crystal, space group, theory, remark, C33 [GPa], C44 [GPa], C66 [GPa], experimental value
TiOCl, Pmmn, PBE0, -, 2.6, 0.6, 48.4, -
skutterudite CoAs3, -, r²SCAN+D3, -, 282, 91.7, 91.7, -
tetragonal spinel Mn3O4, -, PBE+D3, D3 may have made this false, 143, 41.5, 24.1, -
cubic InAs, F-43m, SCAN, -, 82.1, 38.1, 38.1, "C44 39.59 GPa (single crystal, 293 K)"
NaCl-type CaSe, -, SCAN, -, 118, 29.8, 29.8, -
Re2C, P63/mmc, revPBE+D3, -, 999, 275, 270, -
Lu2O3, Ia-3, HSE06+D3, -, 252, 85.2, 85.2, -
pyrite FeS2, Pa-3, r²SCAN+rVV10, -, 422, 124, 124, "C44 105.2 GPa (pyrite, single crystal, 298 K)"
CoSb3 skutterudite, -, AM05, -, 205, 54.0, 54.0, -
monoclinic Cu2GeS3, Cc, r²SCAN+D4, -, 147, 30.9, 42.8, -
antifluorite Mg2Ge, Fm-3m, vdW-DF3-opt2, -, 112, 43.8, 43.8, "C44 47 GPa (single crystal, 298 K, adiabatic)"
ZrSiS, P4/nmm, GGA-PBE, -, 184, 84.4, 125, -
orthorhombic OsB2, Pmmn, MS2, -, 816, 212, 207, -
ScAlO3 perovskite, Pnma, optB86b-vdW, -, 388, 119, 157, -
hexagonal close-packed Tb, -, optB86b-vdW, -, 86.5, 21.9, 25.2, "C33 72.25 GPa (α, hcp, single crystal, 300 K, adiabatic), C44 21.6 GPa (295 K, measured values compiled by Hearmon)"
NaNO2, Imm2, PBE0, -, 61.0, 13.3, 11.2, -
EuPO4, P2_1/c, revPBE, -, 97.5, 39.8, 40.6, -
spinel Co3O4, -, r²SCAN+D3, D3 may have made this false, 321, 110, 110, -
jadarite (LiNaHSiB3O8), -, GGA-PBE, -, 120, 30.0, 27.0, -
AlTi2C MAX phase, P6_3/mmc, r²SCAN, -, 293, 118, 130, -
AlPrO3, R-3c, revPBE, -, 364, 107, 111, -
Eu, Im-3m, RPBE, -, 18.0, 15.7, 2.2, -
wulfenite (PbMoO4), I41/a, LAK, -, 97.2, 27.3, 37.6, "C33 91.7 GPa (experiment of Coquin 1971), C44 26.4 GPa (single crystal, 293 K), C66 35.4 GPa (single crystal, 293 K)"
V6O13, C2/m, PBE0, -, 250, 63.8, 57.0, -
HgTe, F-43m, revPBE, -, 39.5, 18.4, 18.4, "C44 21.1 GPa (zinc blende, 300 K)"
MnNaF3, Pnma, RPBE, -, 80.3, 20.9, 23.0, -
Bi2Ge3O9, P63/m, RPBE, -, 41.1, 15.5, 31.7, -
chalcopyrite AlCuS2, -, revPBE, -, 106, 47.4, 46.5, -
α-Cr, -, optB86b-vdW, -, 479, 100, 100, "C44 99 GPa (bcc, 298 K)"
CuH, P63mc, r²SCANh, -, 166, 39.2, 37.5, -
yttrium aluminum garnet (Al5Y3O12), -, r²SCAN+rVV10, -, 342, 115, 115, "C44 115.1 GPa (garnet, single crystal, 300 K)"
tetragonal WB, -, revPBE, -, 554, 220, 245, -